Simulation summary

| crystal | space group | theory | result | experimental value |
|---|---|---|---|---|
| monoclinic ZnSiO$_3$ pyroxene | - | r2SCAN meta-GGA | average Bader volume of Zn 9.8 Å^3; average Bader volume of Si 2.8 Å^3; average Bader volume of O 14.3 Å^3 | - |
| AuPdNb$_2$ | P4/mmm, tetragonal | r2SCAN meta-GGA | number of electrons in occupied 4d states per Nb atom 4.3; occupied Nb 4d band center relative to the Fermi level -2.25 eV; number of electrons in occupied 4d states per Pd atom 9.2; occupied Pd 4d band center relative to the Fermi level -3.65 eV; number of electrons in occupied 5d states per Au atom 9.5; occupied Au 5d band center relative to the Fermi level -5.59 eV | - |
| Ir$_2$La$_4$S | C2/m, monoclinic | r2SCAN meta-GGA | unscreened Drude plasma frequency ħω_p 2.04 eV; smallest principal value of unscreened ħω_p 1.22 eV; energy of the lowest plasmon mode 11.58 eV; solar-weighted absorptance of an optically thick sample 56 %; daylight transmission at 10 nm thickness 49 %; width of the hyperbolic frequency range 0.00 eV | - |
| Fe$_2$Mo$_2$Y | I4/mmm, tetragonal | r2SCAN meta-GGA | average imaginary part of the interband relative permittivity (800–2500 nm) 36 | - |
| Ga$_2$CaI$_6$ | R3, rhombohedral | r2SCAN+rVV10 shifted to the HSE06 gap | ordinary refractive index at 589 nm 2.23; index of refraction along c at a wavelength of 589 nm 2.17 | - |
| W2Si | Fddd | r2SCAN meta-GGA | number of electrons in occupied 5d states per W atom 5.1; occupied W 5d band center relative to the Fermi level -3.18 eV; number of electrons in occupied 3p states per Si atom 2.8; occupied Si 3p band center relative to the Fermi level -5.49 eV | - |
| Ti$_2$Hf$_4$Ge$_3$C$_3$ | C2/c, monoclinic | r2SCAN meta-GGA | enthalpy of formation -0.88 eV/atom | - |
| zinc-blende GaSb | F$\bar{4}$3m, cubic | r2SCAN+rVV10 | m$_e$* 0.04 m_e | electron mass = 0.042 m_e |
| InLa$_2$CaN | P4/mmm, tetragonal | r2SCAN+rVV10 | stiffness coefficient c$_{11}$ 135 GPa; stiffness coefficient c$_{12}$ 38.6 GPa; stiffness coefficient c$_{13}$ 37.6 GPa; stiffness coefficient c$_{33}$ 110 GPa; stiffness coefficient c$_{44}$ 50.1 GPa; stiffness coefficient c$_{66}$ 43.4 GPa | - |
| Pd$_7$ZrSb$_2$ | I4/mmm, tetragonal | r2SCAN meta-GGA | N(E$_F$) with SOC 0.31 per eV per atom | - |
| AlZn$_2$Rh | I4/mmm, tetragonal | r2SCAN meta-GGA | ħω_p 5.99 eV; Fermi-surface rms average of v$_F$ 9.21 ×10⁵ m/s; ρλ 13.0 ×10⁻¹⁶ Ω m²; lowest plasma frequency ω$_p$ 4.47 eV; largest principal plasma frequency 6.62 eV; ρλ product along the best axis 11.0 ×10⁻¹⁶ Ω m² | - |
| LaLiGe$_2$ | Pnma, orthorhombic | r2SCAN meta-GGA | average imaginary part of the interband relative permittivity (800–2500 nm) 18 | - |